First-principles data

Ag2LiZn (P4/mmm)
functional: DFT (LDA)
remark: doubtful: it includes the strain energy of another functional's geometry
mixing energy relative to AgZn and AgLi in the Pm-3m structure: -49.11 meV/atom

MgAl2O4 spinel
functional: DFT-PBE
cell volume per atom: 9.8 Å3/atom
measured: volume 9.87 Å³/atom (diffraction)

ZrTa2C3 (No. 164), scandium at the tantalum position (Sc(Ta)), 1/8 substitution
functional: DFT-PBE
near-Fermi-level density of states (DOS, window half-width ≈ 0.4 eV): 0.261 states/eV per atom

Al5P2As3(100) surface (No. 119), slab thickness = 5.9 Å
functional: DFT (r2SCAN)
ionisation energy: 5.66 eV

B6C3SeS2, Te substituting for S in a sheet, 1 in 6
functional: DFT-PBE
remark: doubtful
electron affinity χ: 3.60 eV

CsLiCrO4 (F-43m), (110) surface, 14.5 Å film
functional: DFT-PBE
remark: doubtful
surface formation energy: 0.28 J/m^2

YAgSi(10-10) surface (No. 189), slab thickness = 18.0 Å
functional: DFT-PBEsol
surface formation energy: 1.68 J/m^2

TiIrO4 (Cmmm)
functional: DFT-PBEsol
cell volume per atom: 10.5 Å3/atom

Ag2NiSn (Pmn21), (100) surface, 9.1 Å film
functional: vdW-DF-C09
remark: doubtful
near-Fermi-level density of states (DOS, window half-width ≈ 0.2 eV): 0.557 states/eV per atom

C15 HfW2 (Fd-3m), Ti substituting for Hf, 1 in 8
functional: DFT-PBE
lattice constant a: 7.600 Å
average nearest-neighbor distance at the 16-coordinate dopant site: 3.176 Å
ΔV_atom/V_atom: -0.676 %

InGaPSb (P3m1), (11-20) surface, 8.4 Å film
functional: DFT-PBEsol
electron affinity χ: 3.90 eV

Mg3F2Br4(100) surface (No. 139), slab thickness = 7.8 Å
functional: MACE-MPA-0 (machine-learned potential)
surface formation energy: 0.02 J/m^2

GeSiO4 (No. 31)
functional: DFT-PBE
remark: doubtful: it includes the strain energy of another functional's geometry
formation energy per atom: -2.08 eV/atom

ZnSnAsP(010) surface (No. 9), slab thickness = 4.1 Å
functional: WC
ionisation energy: 5.20 eV

Mo2SSe3 (No. 156), phosphorus at the sulfur position (P(S)), 1/4 substitution
functional: MACE-MPA-0+D3(BJ) (machine-learned potential)
ΔE_sub: 1.61 eV

NaAgCo2O4(010) surface (No. 12), slab thickness = 5.7 Å
functional: DFT-PBEsol
electron affinity χ: 3.56 eV

InGaAlSb3 (No. 156), neutral indium monovacancy (V(In)), 24 atoms per supercell, pure elements as reference
functional: r²SCAN+rVV10
remark: doubtful: it includes the strain energy of another functional's geometry
E_form: 2.25 eV

MgZnO2(11-20) surface (No. 156), slab thickness = 8.2 Å
functional: DFT-PBE
ionisation energy: 5.45 eV

WP, slab cut parallel to the (100) plane, ca. 8 Å thick, outermost phosphorus exchanged for nitrogen
functional: DFT-PBEsol
near-Fermi-level density of states (DOS, window half-width ≈ 0.2 eV): 0.599 states/eV per atom

zircon-type HfSiO4(110) surface, slab thickness = 4.7 Å
functional: MACE-MPA-0+D3(BJ) (machine-learned potential)
surface formation energy: 1.55 J/m^2

monoclinic Y2O3 (C2/m), (100) surface, 11.3 Å film
functional: DFT-PBEsol
electron affinity χ: 1.63 eV
measured: Y2O3 (Ia-3): electron affinity 1.84 eV

alpha-cristobalite SiO2(001) surface, slab thickness = 21.1 Å
functional: DFT-PBEsol
electron affinity χ: 4.24 eV
measured: SiO2 (amorphous): electron affinity 0.9 eV (300 K, approximate)

Sr3In6PbAs5 (No. 143), two widely spaced dopants
functional: DFT (LDA)
remark: doubtful: it includes the strain energy of another functional's geometry
E_int of the pair (< 0 for attraction): -0.214 eV

WNbS2Se2 (No. 156), chromium at the niobium position (Cr(Nb)), 1/4 substitution
functional: vdW-DF-cx
remark: doubtful: it includes the strain energy of another functional's geometry
ΔE_sub: 1.16 eV